C6Y (Pm-3m) | DFT (PBE) | density of states N(E) averaged over approximately EF ± 0.2 eV: 0.277 states/eV per atom
AgAlCuTi (P4mm) | DFT (PBE) | density of states N(E) averaged over approximately EF ± 0.2 eV: 0.687 states/eV per atom | mean Fermi velocity ⟨vF⟩: 3.631 10⁵ m/s
B27-BTi | DFT (PBE) | density of states N(E) averaged over approximately EF ± 0.2 eV: 0.496 states/eV per atom
WC-type CTa | DFT (r2SCAN) | density of states N(E) averaged over approximately EF ± 0.2 eV: 0.783 states/eV per atom | mean Fermi velocity ⟨vF⟩: 3.814 10⁵ m/s | Drude ħω_p (rms average over x, y and z): 5.509 eV | basal-plane Drude plasma energy ħω_p: 6.003 eV | bare c-axis plasma frequency ωp,c: 4.355 eV | bulk resistivity × MFP, directional mean: 7.107 10⁻¹⁶ Ω m² [expt.: CTa (Fm-3m): plasma energy = 7.9 eV (fit to optical phase data)]
N2NbV (P-6m2) | DFT (PBEsol) | density of states N(E) averaged over approximately EF ± 0.2 eV: 0.307 states/eV per atom | mean Fermi velocity ⟨vF⟩: 3.266 10⁵ m/s | Drude ħω_p (rms average over x, y and z): 3.159 eV | basal-plane Drude plasma energy ħω_p: 3.038 eV | bare c-axis plasma frequency ωp,c: 3.388 eV | bulk resistivity × MFP, directional mean: 18.23 10⁻¹⁶ Ω m²
AlB2-type B2Zr | DFT (LDA) | density of states N(E) averaged over approximately EF ± 0.2 eV: 0.098 states/eV per atom
Ti2CGe MAX phase (P63/mmc), +2% biaxial strain in the (0001) plane | DFT (PBEsol) | density of states N(E) averaged over approximately EF ± 0.2 eV: 0.405 states/eV per atom | strain energy per atom: 10.28 meV atom⁻¹ | average in-plane normal stress (+ tensile, − compressive): 6.198 GPa
NaCl-type AsSc, under biaxial strain of -1.2% in the (001) plane | DFT (r2SCAN) | density of states N(E) averaged over approximately EF ± 0.2 eV: 0.109 states/eV per atom | Drude ħω_p (rms average over x, y and z): 2.673 eV | basal-plane Drude plasma energy ħω_p: 2.692 eV | bare c-axis plasma frequency ωp,c: 2.635 eV | bulk resistivity × MFP, directional mean: 51.01 10⁻¹⁶ Ω m² | resistivity–mean free path product in the basal plane: 50.49 10⁻¹⁶ Ω m²
B2 AlCo (Pm-3m) | DFT (r2SCAN) | density of states N(E) averaged over approximately EF ± 0.2 eV: 0.344 states/eV per atom | Drude ħω_p (rms average over x, y and z): 3.799 eV | bulk resistivity × MFP, directional mean: 19.68 10⁻¹⁶ Ω m²
CuInPd2 (P3m1) | DFT (LDA) | density of states N(E) averaged over approximately EF ± 0.2 eV: 0.459 states/eV per atom | mean Fermi velocity ⟨vF⟩: 5.681 10⁵ m/s
rock-salt NZr | RPBE | density of states N(E) averaged over approximately EF ± 0.2 eV: 0.324 states/eV per atom | mean Fermi velocity ⟨vF⟩: 10.45 10⁵ m/s
P2Ru2Sr (I4/mmm) | LDA (VWN) | density of states N(E) averaged over approximately EF ± 0.2 eV: 0.326 states/eV per atom
C2Re (P63/mmc), at the lattice parameters of ReB2 | vdW-DF-C09 | density of states N(E) averaged over approximately EF ± 0.2 eV: 0.591 states/eV per atom
Ta (Im-3m) | DFT (PBEsol) | density of states N(E) averaged over approximately EF ± 0.2 eV: 1.300 states/eV per atom | mean Fermi velocity ⟨vF⟩: 6.163 10⁵ m/s | Voigt–Reuss–Hill shear modulus: 71.26 GPa | Young's modulus E in the Hill approximation: 191.9 GPa | C11: 289.9 GPa | C12: 167.7 GPa [expt.: shear modulus = 69.04 GPa (polycrystal, averaged literature data, extrapolated to 0 K with empirical linear temperature law), Young's modulus = 186.2 GPa (bcc), C11 = 260.23 GPa (cubic, single crystal, 298 K), C12 = 154.46 GPa (cubic, single crystal, 298 K)]
hcp Y, pressure: 4 GPa | SCAN | density of states N(E) averaged over approximately EF ± 0.2 eV: 1.794 states/eV per atom | mean Fermi velocity ⟨vF⟩: 2.834 10⁵ m/s
Al3V (I4/mmm), at the lattice parameters of TaAl3 | DFT (LDA) | density of states N(E) averaged over approximately EF ± 0.2 eV: 0.240 states/eV per atom | mean Fermi velocity ⟨vF⟩: 2.002 10⁵ m/s